Calculated properties

[r²SCAN] GaAl2N3 (I4/mmm), -2.25% biaxial strain in the (100) plane: calculated energy band gap = 3.6 eV [observed: GaAl2N3 (alloy, P63mc): band gap = 4.87 eV (film, optical transmittance and reflectance)]
[HSE06@PBE] NaCl-type LiH: calculated energy band gap = 4.0 eV
[GFN1-xTB (tight binding)] tetragonal Ge3Si (P-4m2, tetragonal), (001) in-plane biaxial strain of -1.5% (remark: doubtful: the gap is so narrow that the bands may be crossed or inverted): calculated energy band gap = 0.1 eV
[HSE06@PBE] monoclinic Cd4Te3S (Cm, monoclinic): calculated energy band gap = 1.1 eV